First-principles data

| compound | symmetry | system | lab value | theory | E_vac − EF [eV] |
|---|---|---|---|---|---|
| In | I4/mmm | (100) surface | In (I4/mmm): work function 4.12 eV | r2SCAN meta-GGA | 3.93 |
| pyrite-type PtSb₂(111) | Pa3̄, No. 205 | - | - | r2SCAN meta-GGA | 4.59 |
| Ta5N6 | P63/mcm | (10-12) surface | - | r2SCAN meta-GGA | 3.36 |
| intermetallic Fe₅Al₆(114) | Immm, No. 71 | - | - | r2SCAN+rVV10 | 4.40 |
| Ti₃PbN (titanium lead nitride) | Cmcm, No. 63 | (130) facet | - | r2SCAN meta-GGA | 3.87 |
| RbY₃S₄ (rubidium yttrium sulfide) | R3̄m, No. 166 | (0001) facet | - | r2SCAN meta-GGA | 2.04 |
| intermetallic CaIn₂(101̄2) | P6₃/mmc, No. 194 | - | - | r2SCAN meta-GGA | 3.46 |
| LaY₂Ge₄ (lanthanum yttrium germanide) | Immm, No. 71 | (001) facet | - | r2SCAN meta-GGA | 2.27 |
| Fe₃GaGe₂ (iron gallium germanide) | P6/mmm, No. 191 | (0001) facet | - | r2SCAN meta-GGA | 5.09 |
| Ru2TcGa | Fm-3m | (331) surface | - | r2SCAN meta-GGA | 4.60 |
| Ac₃SnSe₂ (actinium tin selenide) | P3̄m1, No. 164 | (011̄1) facet | - | r2SCAN+rVV10 | 3.12 |
| Hf₄GaSi (hafnium gallium silicide) | P4/mcc, No. 124 | (102) facet | - | r2SCAN meta-GGA | 3.66 |
| HoFe₂B₂ (holmium iron boride) | I4/mmm, No. 139 | (103) facet | - | r2SCAN meta-GGA | 3.31 |
| LaEr2Si4 | Immm | (112) surface | - | r2SCAN meta-GGA | 3.74 |
| Ti₅CoSb₂ (titanium cobalt antimonide) | I4/mcm, No. 140 | (100) facet | - | r2SCAN meta-GGA | 4.01 |
| FeB-type TiSi | Pnma | (110) surface | - | r2SCAN meta-GGA | 4.06 |
| intermetallic Fe₃Rh(311) | P4/mmm, No. 123 | - | - | r2SCAN meta-GGA | 4.19 |
| Sc2Co3Cu | R-3m | (0001) surface | - | r2SCAN meta-GGA | 3.08 |
| La₄ThSbTe₄(110) | I4/m, No. 87 | - | - | r2SCAN+rVV10 | 2.65 |
| InTi₄N₃ (indium titanium nitride) | P6₃/mmc, No. 194 | (101̄0) facet | - | r2SCAN meta-GGA | 3.37 |
| SrNiIn4 | Cmcm | (130) surface, no spin | - | r2SCAN meta-GGA | 3.99 |
| Hf₂ZnN (hafnium zinc nitride) | Cmcm, No. 63 | (150) facet | - | r2SCAN+rVV10 | 3.65 |
| Hf2N | P42/mnm | (101) surface | - | r2SCAN meta-GGA | 3.29 |
| intermetallic TiNi₆Ga(112) | P4/mmm, No. 123 | - | - | r2SCAN meta-GGA | 4.91 |
| YMoB₃ (yttrium molybdenum boride) | P2₁/m, No. 11 | (112̄) facet | - | r2SCAN meta-GGA | 3.60 |
| intermetallic RuBe₄(112) | Cmcm, No. 63 | - | - | DFT (PBEsol) | 4.90 |
| intermetallic Fe₈Co(001) | I4/mmm, No. 139 | - | - | r2SCAN meta-GGA | 3.75 |
| BiSc₃Te₂ (bismuth scandium telluride) | R3̄m, No. 166 | (011̄8) facet | - | r2SCAN+rVV10 | 3.44 |
| YRhGe2 | Immm | (105) surface | - | r2SCAN meta-GGA | 4.12 |
| intermetallic Fe₂Pt₅(312̄) | C2/c, No. 15 | - | - | r2SCAN meta-GGA | 5.17 |
| intermetallic MgPd₃Sn(110) | Cmcm, No. 63 | - | - | r2SCAN meta-GGA | 4.39 |
| HfGe₂ (hafnium germanide) | P6₂22, No. 180 | (112̄1) facet | - | r2SCAN meta-GGA | 4.09 |